Simulation summary

crystal & symmetry & functional & atomic volume [Å^3/atom] & measured \\
\hline
CaBi3O7 & No. 62 & r2SCAN meta-GGA & 15.5 & - \\
TaMo3 & No. 129 & r2SCAN meta-GGA & 16.2 & - \\
CoRuP & No. 129 & r2SCAN meta-GGA & 12.6 & - \\
Be4GeSi & Cmmm & SCAN & 14.7 & - \\
CsSb2I7 & No. 42 & r2SCAN+rVV10 & 44.1 & - \\
NdZn3Pb & No. 107 & DFT (PBEsol) & 20.7 & - \\
Tl2Te2O7 & No. 74 & r2SCAN meta-GGA & 14.7 & - \\
Cs2NaS & No. 194 & vdW-DF3-opt2 & 47.0 & - \\
NiPd3O8 & No. 164 & r2SCAN meta-GGA & 11.4 & - \\
SrPbMnUO6 & No. 7 & r2SCAN+U & 14.4 & - \\
BaAu5 & No. 191 & r2SCAN meta-GGA & 22.3 & volume 21.23 Å³/atom (diffraction) \\
spinel Y2ZnS4 & - & r2SCAN+rVV10 & 23.4 & - \\
LiMgVO4 & Imma & r2SCAN+U & 10.0 & LiMgVO4 (Cmcm): volume 10.80 Å³/atom (293 K, diffraction) \\
ZrTiO4 & No. 15 & r2SCAN+rVV10 & 10.6 & - \\
Bi2S3 & No. 166 & r2SCAN+D4 & 26.4 & Bi2S3 (Pnma): volume 24.91 Å³/atom (diffraction) \\
SrSb2Te8Se2 & No. 20 & r2SCAN meta-GGA & 35.9 & - \\
GaSCl & No. 31 & HSE06+D3 & 23.2 & - \\
Y8Ir13Cu3 & No. 166 & r2SCAN meta-GGA & 17.5 & - \\
HgGaAsBr2 & No. 70 & r2SCAN+rVV10 & 28.4 & - \\
Cs3BaZrSbTe3 & No. 14 & r2SCAN meta-GGA & 51.0 & - \\
BiRhTe & No. 198 & r2SCAN+rVV10 & 23.3 & - \\
YbOs3PtSb12 & No. 148 & r2SCAN meta-GGA & 24.2 & - \\
NiPt2Sn4 & R-3m & r2SCAN meta-GGA & 20.3 & - \\
Mg3MoAs2S2 & No. 194 & r2SCAN meta-GGA & 17.8 & - \\
AlSi3C3N & No. 31 & HSE06 hybrid DFT & 10.3 & - \\
KMoO3 & No. 221 & r2SCAN meta-GGA & 12.0 & - \\
Ca3Cu2O5 & No. 71 & r2SCAN+U & 12.1 & - \\
Mg2MnTi3O8 & R-3m & r2SCAN meta-GGA & 10.9 & - \\
GePS & No. 17 & r2SCAN meta-GGA & 24.2 & - \\
Mg2HfN2 & No. 166 & r2SCAN+rVV10 & 13.4 & - \\
Hg4BeSe5 & No. 82 & r2SCAN+rVV10 & 26.0 & - \\
Ca2YSi5 & No. 38 & r2SCAN+rVV10 & 21.1 & - \\